First-principles data

We ran MACE-MPA-0 (machine-learned potential) on Cd$_{2}$Hg$_{3}$ZnTe$_{6}$ (cadmium mercury zinc telluride) (space group No. 8) and found that its volume per atom is 35.6 Å³ per atom.
When InSnO$_{3}$I (space group No. 47) is calculated with PBEsol, the volume per atom is 17.0 Å³ per atom.
We ran PBEsol on Zn$_{2}$TeSe (space group No. 115) and found that its volume per atom is 25.1 Å³ per atom.
When Sc$_{3}$GaAlN$_{5}$ (scandium gallium aluminum nitride) (space group No. 107) is calculated with PBEsol, the volume per atom is 10.4 Å³ per atom.
We ran PBE on intermetallic Au$_{3}$Cu$_{3}$In$_{2}$Sn (space group No. 156) and found that its volume per atom is 19.6 Å³ per atom.
When intermetallic Hf$_{8}$Zr$_{4}$Al$_{3}$Ga (space group No. 42) is calculated with r2SCAN, the volume per atom is 20.8 Å³ per atom.
We ran PBEsol on TaNbC$_{2}$ (tantalum niobium carbide) (space group No. 12) and found that its volume per atom is 11.0 Å³ per atom.
We ran PBEsol on KTl$_{2}$Bi$_{3}$S$_{6}$ (potassium thallium bismuth sulfide) (space group No. 12) (remark: doubtful: it relaxed to a cell whose proportions differ from the given one's by over 8%) and found that its volume per atom is 26.3 Å³ per atom.
In experiments on CoFe (Pm-3m), the volume is 11.66 Å³/atom (diffraction). We ran PBEsol on CoFe (space group P-6m2) and found that its volume per atom is 9.8 Å³ per atom.
When HfZrCl$_{8}$ (hafnium zirconium chloride) (space group No. 3) is calculated with PET-OMat-S+D3(BJ) (machine-learned potential), the volume per atom is 27.5 Å³ per atom.
We ran r2SCAN on Ga$_{4}$AlPAs$_{4}$ (space group No. 44) and found that its volume per atom is 22.3 Å³ per atom.
When PbO (P4/nmm) is measured, the volume is 19.63 Å³/atom (78 K, diffraction). We ran r2SCAN+rVV10 on α-PbO (space group No. 129) and found that its volume per atom is 19.8 Å³ per atom.